Simulation summary

Within PBEsol, HgZnSe2 (space group P63mc) is found to have a cell volume per atom of 25 A^3/atom. KMgSb (space group P4/nmm, #129) was studied in PET-OMAD-S (machine-learned potential), where its cell volume per atom equals 31 A^3/atom. As measured, it has a volume of 31.65 Å³/atom (diffraction). Within PBEsol, CsRb2Br3 (space group P-3m1, #164) is found to have a cell volume per atom of 42 A^3/atom. Within Stillinger-Weber (force field), Cd2SeS (space group P3m1, #156) (3/3 superlattice) is found to have a cell volume per atom of 26 A^3/atom.